Calculated properties

(POBr3)(Br2)3 (space group P63) was studied in r2SCAN+D4, where its mean atomic volume equals 33.8 Å^3/atom.
KTlO (space group Pnma) was studied in r²SCAN, where its mean atomic volume equals 23.9 Å^3/atom. Experimentally, KTlO (C2/m) has a volume of 23.41 Å³/atom (diffraction).